At the B3LYP level, CaGe3Se4 in R3 shows a ΔEf of -0.74 eV/atom. According to r2SCAN, TiSnWO6 in P21/c has a ΔEf of -2.45 eV/atom. According to r2SCAN, orthorhombic InBaO in Pmmm, #47 has a ΔEf of -1.80 eV/atom. According to HSE06, rock-salt LuN has a calculated Eg (direct) of 1.63 eV, a crystal density of 11.66 g cm⁻³ and a decomposition energy (negative if stable) of -668 meV atom⁻¹. In the lab, it shows a smallest direct gap of 1.6 eV (optical interband edge) and a density of 11.59 g/cm³ (NaCl type). At the r2SCAN level, monoclinic Mn5CoS4 in Pm, #6 shows a bulk modulus K of 76 GPa. At the r2SCAN level, the (101) surface of Al3BO6 in Pnma shows a surface formation energy of 1.67 J/m2. At the PBEsol level, a (210) slab of cubic CuLiAs in F-43m, #216 shows a work function of 3.82 eV. According to r2SCAN, triclinic HBO2 in P1, #1 has a dh of 13.3 pC/N, a largest shear piezoelectric strain constant of 21.6 pC/N, a highest piezoelectric coupling k² for thickness-shear vibration of 16.0 % and a piezoelectric sensing figure of merit of a clamped film of 23.1 GV/m. At the r2SCAN level, Ca4DyO5 in R-3m shows a bulk modulus K of 127 GPa. At the r2SCAN level, triclinic WTa2ZrTl2O11 in P-1, #2 shows a V/N of 12.9 Å^3/atom. At the Boltzmann equation in r²SCAN level, orthorhombic Sn3ZrO8 in Pmmm, #47 (temperature: 300, grain: 1000) shows a direction-averaged lattice contribution to the thermal conductivity at 300 K from Boltzmann transport theory at the r2SCAN level of 31.95 W/(m·K), a lattice thermal conductivity along the least conductive direction at 300 K (BTE, r2SCAN) of 26.31 W/(m·K), a lattice thermal conductivity anisotropy ratio κ_max/κ_min at 300 K (BTE, r2SCAN) of 1.61, an average frequency-normalised phonon linewidth at 300 K (Boltzmann transport, r2SCAN) of 1.00 %, a relative coherence contribution to the lattice thermal conductivity at 300 K (BTE, r2SCAN) of 1.00 % and an average lattice thermal conductivity at 300 K for a grain size of 1000 nm (BTE, r2SCAN) of 27.01 W/(m·K). At the r2SCAN level, RbCrN2 in Fd-3m shows a crystal density of 4.13 g cm⁻³, a decomposition energy (negative if stable) of -57 meV atom⁻¹, a cohesive energy per atom of 4.02 eV/atom and a DOS at EF of 0.30 per eV per atom. According to r2SCAN, Sc3Zn3O in Fd-3m has a crystal density of 5.40 g cm⁻³, a decomposition energy (negative if stable) of -8 meV atom⁻¹, a cohesive energy per atom of 4.00 eV/atom and a DOS at EF of 0.51 per eV per atom. At the HSE06 level, monoclinic SnPt2Zn2O8 in C2/m, #12 shows a calculated VBM–CBM gap of 2.81 eV. According to r²SCAN+rVV10, triclinic Sm2Hg2W3O16S in P1, #1 has a bulk modulus K of 35 GPa. According to AMSET without the carriers' screening of phonons (r²SCAN's bands fitted to HSE06's, with spin-orbit coupling), rhombohedral ScSiSe3 in R-3, #148 (temperature: 600, bands: hse06, carriers: electrons, doping: 19) has a Seebeck coefficient calculated with AMSET at 600 K and an electron concentration of 10¹⁹ cm⁻³ of -480 uV/K, a maximum n-type power factor at 600 K (AMSET) of 14.4 μW/(cm K²), a maximum n-type power factor along the best axis at 600 K (AMSET) of 21.5 μW/(cm K²), an n-type power factor anisotropy at 600 K (AMSET, best-axis peak over worst-axis value at the same doping) of 706.1 and a maximum n-type thermoelectric figure of merit at 600 K for an assumed κL of 0.60. At the AMSET (on HSE06's bands) level, BaMg2Bi2 in P-3m1 (wavelength: 980, thickness: 1000, diameter: 20, bias: 1, gap: HSE06, bands: hse06) shows an electron mobility in the photodiode of 1125.0 cm²/Vs and a photodiode hole mobility μh of 159.0 cm²/Vs. According to Boltzmann equation in r²SCAN, orthorhombic MnZn2O3 in Cmc2_1, #36 (temperature: 300) (remark: without scattering by spins) has a r2SCAN direction-averaged lattice thermal conductivity κL at 300 K of 18.3 W/(m·K), a lattice thermal conductivity along the least conductive direction at 300 K (BTE, r2SCAN) of 16.72 W/(m·K) and a lattice thermal conductivity anisotropy ratio κ_max/κ_min at 300 K (BTE, r2SCAN) of 1.28. According to r2SCAN, trigonal Ag2Hf4ScB8 in P3m1, #156 has a crystal density of 9.93 g cm⁻³, a decomposition energy (negative if stable) of 77 meV atom⁻¹, a cohesive energy per atom of 6.49 eV/atom and a DOS at EF of 0.22 per eV per atom. At the Boltzmann equation in r²SCAN+rVV10, with Bi's mass set to 121.8 level, rhombohedral BiAl2Sb in R3m, #160 (temperature: 300, mass of: Bi, mass: 121.8) shows a r2SCAN Boltzmann-transport lattice thermal conductivity κ_lat at 300 K, averaged over x, y and z, with the mass of one element artificially changed of 36.08 W/(m·K), a largest principal value of the r2SCAN BTE lattice thermal conductivity tensor at 300 K with the mass of one element artificially altered of 36.90 W/(m·K), a lattice thermal conductivity along the least conductive direction at 300 K (BTE, r2SCAN, one element's atomic mass modified) of 34.43 W/(m·K), a lattice thermal conductivity anisotropy κ_max/κ_min at 300 K with one element's mass changed (BTE, r2SCAN) of 1.07, an orientationally averaged lattice thermal conductivity κl at 300 K with monoisotopic elements and mass substitution on one species (Peierls–Boltzmann equation, r2SCAN) of 36.53 W/(m·K) and an average phonon linewidth-to-frequency ratio at 300 K from the r2SCAN Boltzmann transport equation with the mass of one element modified of 0.24 %. According to r²SCAN+rVV10, rhombohedral Bi3Pb4 in R-3, #148 has a total magnetic moment per atom of 0.00 μ_B/atom. According to Boltzmann equation in r²SCAN+U, Sr3LaAgMn2O9 in P3 (remark: without scattering by spins) has a κL,max/κL,min at 300 K from the r²SCAN+U phonon BTE of 1.45, a smallest principal value of the lattice thermal conductivity tensor at 300 K from the Boltzmann transport equation with r²SCAN+U of 1.70 W/(m·K) and an average lattice thermal conductivity at 300 K (r2SCAN+U) of 1.96 W/(m·K). According to r²SCAN+rVV10, tetragonal Be5Te4Se in I-4m2, #119 has a V/N of 21.3 Å^3/atom. According to r2SCAN, Cu2WO4 in P-1 has a crystal density of 7.10 g cm⁻³, a decomposition energy (negative if stable) of 54 meV atom⁻¹ and a cohesive energy per atom of 5.36 eV/atom. At the r²SCAN+DMFT at 600 K with no U on the anions, paramagnetic, at long wavelengths level, monoclinic WVO4 in P2/c, #13 (double counting: following, bands: r2scan, kelvin: 600, wavelength: 633) shows a static electronic refractive index (DFT+DMFT) of 2.42. At the r2SCAN level, orthorhombic Au3MnMg2Sb3 in Imm2, #44 shows a crystal density of 8.71 g cm⁻³, a decomposition energy (negative if stable) of 13 meV atom⁻¹, a cohesive energy per atom of 3.11 eV/atom and a DOS at EF of 0.11 per eV per atom. At the r²SCANh level, rhombohedral Ca7C3N6F8 in R-3m, #166 shows a high-frequency relative permittivity of 2.51, a lowest optical phonon frequency at Γ of 19 cm⁻¹ and a highest zone-centre phonon wavenumber with the longitudinal-optical (LO) correction of 2241 cm⁻¹. At the r2SCAN level, a (100) slab of cubic Tm8SiP6 in Fm-3m, #225 shows a surface formation energy of 0.86 J/m2. At the r2SCAN level, CsNaCaI3Br in Pnma (remark: without LO-TO splitting) shows an ω_max(Γ) of 205 cm⁻¹. At the r²SCAN+rVV10 level, CaMgSn2S4 in R-3m shows a total magnetic moment per atom of 0.00 μ_B/atom. At the rev-vdW-DF2 level, orthorhombic Rb3KSr3BiC4O12SF3 in Pmm2, #25 shows a total magnetic moment per atom of 0.00 μ_B/atom. At the r2SCAN level, cubic Sn3GaSb4 in Pm-3m, #221 shows a current spin polarization P (majority minus minority) of 0.00 %, an ωp,min over all directions of 7.62 eV, a largest principal plasma frequency of 7.62 eV, a resistivity–mean free path product of 10.6 10⁻¹⁶ Ω m², a ρλ along the best axis of 10.6 10⁻¹⁶ Ω m² and a resistivity–mean free path product along the least favorable axis of 10.6 10⁻¹⁶ Ω m².